Computed values

The (010) surface of Cu₂InAlO₄ [C2/m] (film 4.6 angstroms in thickness) was studied in PBE, where its computed direct gap Eg,dir equals 0.403 eV. Within r2SCAN, the (110) surface of HgLi₃ [Fm3̄m] (film 9.2 angstroms in thickness) is found to have an average DOS within approximately ±0.2 eV of the Fermi level of 0.468 states/eV per atom. Within PBEsol, B1 lithium chloride is found to have a unit-cell parameter a of 5.073 angstrom, a density ρ of 2.157 g/cc, an average nearest-neighbor distance of 2.536 angstrom and a closest atom–atom distance of 2.536 angstrom. Measurements on it find a = 5.13 Å (cF8) and a density of 2.068 g/cm³ (rock salt, 295 K, X-ray density). Within r2SCAN, the (112̄0) surface of ZrTiC₂ [R3̄m] (film 6.4 angstroms in thickness) (remark: doubtful: it includes the strain energy of another functional's geometry) is found to have a surface energy σ of 3.33 J/m². zirconium(III) nitride (ZrN) [P6₃/mmc] was studied in PET-OMAD-S (machine-learned potential), where its V/N equals 12.3 Å³/atom. In the lab, ZrN (Fm-3m) shows a volume of 11.99 Å³/atom (diffraction). Within PBE, the (001) surface of C54 TiSi2 [Fddd] (6.4 Å film) is found to have a surface energy σ of 1.91 J/m². A sheet of ZrTi2Se6 was studied in GFN1-xTB (tight binding), where its computed Eg equals 0.00 eV. Within PBEsol, the (100) surface of α-molybdenum digermanide (film 12.6 angstroms in thickness) is found to have an average DOS within approximately ±0.2 eV of the Fermi level of 0.485 states/eV per atom. The (101̄1) surface of PtTe [R3̄m] (film 13.5 angstroms in thickness) was studied in PBEsol, where its average DOS within approximately ±0.2 eV of the Fermi level equals 0.544 states/eV per atom. A neutral Ge-on-Sb antisite defect in Ge₂SbGaTe₅ [P3m1] (cell size N_atoms = 36) was studied in rev-vdW-DF2, where its average outward movement of the atoms coordinating the defect site equals -0.061 angstrom and its maximum atomic displacement in the host lattice equals 0.150 angstrom. The (101̄0) surface of tungsten mononitride (WN) [P6₃/mmc] (film 4.9 angstroms in thickness) was studied in PBE, where its average DOS within approximately ±0.4 eV of the Fermi level equals 0.445 states/eV per atom. The (0001) surface of D019 NbCo₃ (film 6.2 angstroms in thickness) was studied in PBE, where its E_vac − EF equals 4.92 eV. Within PBEsol, the (010) surface of SnSiO₄ [Cmmm] (film 6.4 angstroms in thickness) is found to have a surface energy σ of 1.07 J/m². The (100) surface of CaGa3Si [I4mm] (6.8 Å film) was studied in PBE, where its surface energy σ equals 0.51 J/m². Within revPBE, a neutral Al-on-Ga antisite defect (site 2 of 2) in InGaAlAs₃ [P1] (pure-element reservoirs, 24-atom supercell) (remark: doubtful: it includes the strain energy of another functional's geometry) is found to have an E_f of -0.30 eV. The (110) surface of zinc monoxide (ZnO) [F4̄3m] (film 4.8 angstroms in thickness) was studied in PBEsol+D3, where its electron affinity (EA) equals 3.87 eV. Experimentally, ZnO (P63mc) has an electron affinity of 4.3 eV (n-type). Ca2Pb3Sn2Sb [P-4m2] was studied in PBE, where its E_form equals -0.36 eV atom⁻¹. An isolated sheet of Ge₂Sb₂S₅ [P3̄m1] (2L) was studied in HSE06@PBE, where its computed Eg equals 0.81 eV. Within PBE, the (11-20) surface of In2PAs [P3m1] (8.6 Å film) is found to have an electron affinity (EA) of 4.04 eV. Within HSE06@PBE, GeSi₃ [P3m1] is found to have a computed largest spacing between adjacent energy levels near the Fermi level of 0.724 eV and a computed HOMO-LUMO gap of 0.724 eV. Within HSE06@PBE, MgCdIn₃AlO₈ [R3m] is found to have a computed Eg of 3.17 eV. Within r2SCAN, the (010) surface of silver sesquioxide (Ag₂O₃) [Fdd2] (film 12.9 angstroms in thickness) is found to have an electron affinity (EA) of 6.43 eV. Within SCAN, the (112̄0) surface of Al₂GaP₂As [P3m1] (film 7.8 angstroms in thickness) is found to have an electron affinity (EA) of 4.26 eV. The (010) surface of hafnium(IV) silicate (HfSiO₄) [Cmmm] (film 13.0 angstroms in thickness) was studied in PBEsol, where its electron affinity (EA) equals 5.72 eV.